With MACE-MPA-0 (machine-learned potential), we obtain for rhombohedral CrTi2MoN4 in R3m (remark: without LO-TO splitting) a highest zone-center phonon frequency of 545 cm-1. Calculations on monoclinic Sr2MgGa2As4 in C2/m with DFT-PBEsol yield a volume of 23 Å³/atom. With DFT-PBEsol, we obtain for Hf2IrGe2 in P4/mbm a formation energy of -0.8 eV/atom. Calculations on La2Ni2In in P4/mbm (+3.6% biaxial strain in the (100) plane, other dimensions held) with DFT (r2SCAN) yield a density of states within about 0.2 eV of the Fermi level of 0.755 states/eV per atom, an energy relative to the unstrained cell of 23.99 meV/atom and a mean in-plane stress, positive in tension of 4.481 GPa. Calculations on C5FeO5 in C2/c (at 6 GPa) with r2SCAN+D3(BJ) (remark: doubtful: two programs disagree under rVV10) yield a mean electron effective mass of 3.59 m_e. With r2SCAN+rVV10, we obtain for monoclinic PtZrVTe6 in Cm a net magnetic moment of 0.2 μB/atom. With PET-OMAD-S+D3(BJ) (machine-learned potential), we obtain for rhombohedral CuLuTe2 in R-3m (remark: doubtful: it relaxed to a cell whose proportions differ from the given one's by over 8%) a formation energy of -0.5 eV/atom. With DFT-PBEsol, we obtain for triclinic Cu4Hg2SiGeS4Se4 in P1 ((010) in-plane biaxial strain of -2.4%) an energy relative to the unstrained cell of 10.13 meV/atom and a mean in-plane stress, positive in tension of -3.158 GPa. Calculations on trigonal ZrTi5C4 in P3m1 with DFT-PBEsol yield a formation energy of -0.7 eV/atom. With SevenNet-0 (machine-learned potential), we obtain for tetragonal ScPtAu2 in P4/mmm a lowest optical phonon at the zone centre (negative if imaginary) of 53.56 cm⁻¹. Calculations on monoclinic Co3CuAl2 in Cm with DFT-PBEsol yield a net magnetic moment of 0.5 μB/atom. With SCAN, we obtain for monoclinic Mg2BeCd2HgTe6 in Pm a formation energy of -0.6 eV/atom. Calculations on Cu3Se2 in R32 (+3.6% biaxial strain in the (0001) plane, other dimensions held) with HSE12s yield a calculated band gap of 0.0 eV. Calculations on NbCu7 in Fm-3m with DFT (r2SCAN) yield a density of states within about 0.2 eV of the Fermi level of 0.442 states/eV per atom, a spin polarisation near the Fermi level of 37.20 % and a largest spin moment on one atom of 1.031 μB. Calculations on corundum-type In2O3 in R-3c (-3% uniaxial strain along [1-100]) with hybrid DFT (HSE06) yield a mean transverse strain of 1.092 %. Calculations on trigonal Al6NP4As in P3m1 (pressurized to 4 GPa) with DFT-PBEsol yield a calculated smallest direct gap of 0.184 eV. Calculations on monoclinic Pb6SSeTe4 in Cm with AM05 yield a calculated smallest direct gap of 0.651 eV. With DFT (r2SCAN), we obtain for tetragonal Ni8CuAg in P4/m (in the Pt8CuAg lattice) a density of states within about 0.2 eV of the Fermi level of 1.054 states/eV per atom, a spin polarisation near the Fermi level of -70.54 % and a largest spin moment on one atom of 0.885 μB. Calculations on monoclinic RbKSe5 in Cm with MACE-MPA-0 (machine-learned potential) yield a formation energy of -0.6 eV/atom. In experiments on C6H2F4 (P21/c), a = 4.472, b = 10.285, c = 6.342 Å (single crystal, 135 K, single-crystal diffraction, on the paper's own axes). Calculations on C6H2F4 in P21/c (at 2 GPa) with r2SCAN+D3(BJ) yield a lattice constant a of 4.299 Å, a lattice constant b of 9.658 Å, a lattice constant c of 5.820 Å, a density of 2.136 g/cm³, a mean distance to the nearest neighbour of 1.253 Å and a shortest distance from F to its first shell of neighbours of 1.339 Å. With DFT (LDA), we obtain for CuPt-ordered Ga2PAs (pressurized to 1.5 GPa) a lowest optical phonon at the zone centre (negative if imaginary) of 67.62 cm⁻¹. Calculations on monoclinic Bi2YInO6 in Pc with PET-OMat-S (machine-learned potential) yield a volume of 15 Å³/atom. With hybrid DFT (HSE06), we obtain for monoclinic Ag2HgSnSSe3 in Cm (remark: doubtful: it includes the strain energy of another functional's geometry) a formation energy of -0.3 eV/atom. With ωB97X, we obtain for Ba2Sc2O5 in Pbam (at 6 GPa) a calculated smallest direct gap of 9.226 eV. Calculations on cubic IrCo in Pm-3m with DFT-PBEsol (remark: not the ground state) yield a largest spin moment on one atom of 1.327 μB. Calculations on orthorhombic Ni6Al5Pb in Cmmm with DFT (r2SCAN) yield a calculated band gap of 0.0 eV. With MS2, we obtain for PtPd2Tl in P4/mmm (+1.6% biaxial strain in the (001) plane) a density of states within about 0.2 eV of the Fermi level of 0.773 states/eV per atom and a mean Fermi velocity of 3.507 10⁵ m/s. Calculations on PdPtGe in P63mc (-2.4% biaxial strain in the (0001) plane) with DFT (r2SCAN) yield a volume of 16 Å³/atom. With DFT-PBEsol, we obtain for rhombohedral Mg4PdAg2 in R-3m a volume of 19 Å³/atom. With DFT-PBEsol, we obtain for hexagonal CuCoAl in P-62m a density of 7.000 g/cm³, a mean distance to the nearest neighbour of 2.457 Å, a lattice constant a of 6.879 Å, a lattice constant c of 2.596 Å and a mean distance from the Cu site to its 13 nearest neighbours of 2.603 Å. With hybrid DFT (HSE06), we obtain for MgZn4STe4 in I-4m2 (+3% uniaxial strain along [110]) a calculated band gap of 2.1 eV. With RPA@r2SCAN, we obtain for SrPt2P2 in I4/mmm a formation energy of -0.7 eV/atom.